First-principles data

GFN1-xTB (tight binding) gives W3MoS7Se [#156] a calculated smallest direct gap of 0.606 eV.
DFT (PBEsol) predicts that GaAl6P7 [#160] (uniaxial strain ε = +3% along [1-100]) has a lattice constant c of 65.88 Å, a density of 2.567 g/cm³, a mean distance to the nearest neighbour of 2.369 Å, a shortest distance from P to its first shell of neighbours of 2.362 Å, a longest distance from P to its first shell of neighbours of 2.399 Å and a mean transverse strain of -0.752 %.
DFT (PBEsol) gives BaPbZrNbO6 [#129] a volume of 13.9 Å³/atom.
PBE0@PBE predicts that Ga2B3N3P2 [#8] (at 15 GPa) has a calculated band gap of 2.36 eV.
DFT (PBE) gives Sc2InAlN4 [#10] an energy of formation of -1.06 eV/atom.
PET-OMAD-S (machine-learned potential) gives AlNbC2 [#186] an energy of formation of 0.12 eV/atom.
PW91 gives InGaTeSe [P2/m] (at 3 GPa) a density of states within about 0.4 eV of the Fermi level of 0.369 states/eV per atom.
optB88-vdW predicts that Zr2TaNbSi4 [#10] (+2% equibiaxial strain in (100), other strain components zero) has a calculated band gap of 0.00 eV.
DFT (PBE) predicts that tetragonal SiS2 [I-42d] (+1.6% biaxial strain in the (001) plane, other dimensions held) (remark: without LO-TO splitting) has a top optical phonon of 520 cm-1. Experimentally, unstrained SiS2 (bulk chain structure of edge-sharing tetrahedra, Ibam) has a highest zone-centre phonon of 630 cm⁻¹ (Raman).
PET-OMAD-S (machine-learned potential) predicts that niobium arsenide [#109] has a shear modulus (Hill average) of 75.11 GPa, a Young's modulus (Hill average) of 194.0 GPa, an elastic constant C11 of 242.4 GPa, an elastic constant C12 of 147.4 GPa, an elastic constant C13 of 109.9 GPa and an elastic constant C33 of 195.8 GPa.
PBE+D2 predicts that a sheet of MnTiCl6 (+1.2% biaxial strain in its plane) has an ionization energy of 6.30 eV.
PET-MAD-S 1.6+D3(BJ) (machine-learned potential) predicts that In2GaAlSe6 [#187] (at 1.5 GPa) has a volume of 23.7 Å³/atom.
r2SCAN meta-GGA predicts that NbTa5IrPt [Pmm2] (+1% biaxial strain in the (100) plane) has a lattice constant a of 5.138 Å, a lattice constant b of 5.217 Å, a lattice constant c of 5.188 Å, a density of 16.54 g/cm³, a mean distance to the nearest neighbour of 2.653 Å and a shortest distance from Ta to its first shell of neighbours of 2.563 Å.
rev-vdW-DF2 gives TaWSe4 [#187] a lattice constant a of 3.376 Å, a lattice constant c of 12.97 Å, a density of 8.831 g/cm³ and a mean distance to the nearest neighbour of 2.575 Å. Measurements on W0.50Ta0.50Se2 (alloy, CdCl2 type, R-3m) find a density of 8.999 g/cm³ (powder, X-ray density).
HSE06 hybrid DFT predicts that ErAgOS [#119] has a net moment of 0.73 μB/atom.
DFT (PBE) gives LaAuTi2O6 [#123] (remark: without LO-TO splitting) a top optical phonon of 686 cm-1.
r2SCAN meta-GGA gives SnC [Imm2] a density of states within about 0.2 eV of the Fermi level of 0.261 states/eV per atom.
r2SCAN meta-GGA predicts that Ta2Nb2CN3 [#139] (at 2.5 GPa) has a volume of 10.8 Å³/atom.
SCAN gives LaSbRu2O6 [R32] (remark: doubtful: the run may have ended in a false, metastable or unconverged electronic or spin state) a net moment of 0.00 μB/atom.
GW (G₀W₀@PBE) predicts that WMoS3Se [#156] ((0001)-plane biaxial strain: -1.5%) has a calculated band gap of 1.26 eV.
r2SCAN meta-GGA gives ordered FeSe0.5Te0.5 [#21] a net moment of 0.00 μB/atom.
r2SCAN meta-GGA predicts that Ba2TiSnO6 [#123] (uniaxial strain ε = +2% along [001]) has a mean electron mass of 0.39 m_e.
WC predicts that TiTaSiGe [Pmmm] has a volume of 15.6 Å³/atom.
r2SCAN meta-GGA predicts that thorium monosilicide [#221] has a volume of 24.1 Å³/atom. When ThSi (Pnma) is measured, the volume is 24.08 Å³/atom (diffraction).
DFT (PBE) gives TiVFe2 [P4/mmm] a net moment of 0.17 μB/atom.
MACE-MPA-0 (machine-learned potential) predicts that HfZrMoN3 [#44] has a shear modulus (Hill average) of 85.34 GPa, a Young's modulus (Hill average) of 228.8 GPa, a Poisson's ratio (Hill average) of 0.340, a longitudinal speed of sound in a polycrystal of 6.131 km/s, a transverse speed of sound in a polycrystal of 3.016 km/s and an elastic Debye temperature of 440.1 K.
PBEsol+D3(BJ) predicts that a 2D form of MgH2O2 has an ionization energy of 4.52 eV.
RPBE gives silica [#180] a calculated smallest direct gap of 6.007 eV. In experiments on SiO2 (P42/mnm), the optical gap is 8.75 eV (single crystal, 290 K, optical absorption threshold).
DFT (PBE) gives MgZn2O3 [#186] (+3% equibiaxial strain in (10-10), other strain components zero) a hole mass (harmonic mean over directions) of 0.902 m_e, an energy relative to the unstrained cell of 17.40 meV/atom and a mean in-plane stress, positive in tension of 7.345 GPa.
DFT (PBEsol) predicts that Hf3GeO8 [#115] has a mean electron mass of 0.34 m_e.
r2SCAN meta-GGA predicts that ScInGa2O6 [#146] ((0001)-plane biaxial strain: +0.75%) has a calculated smallest direct gap of 3.498 eV.
PBE+D3(BJ) gives Ga2PSb [P-4m2] (+2% biaxial strain in the (001) plane) (remark: without LO-TO splitting) a top optical phonon of 319 cm-1.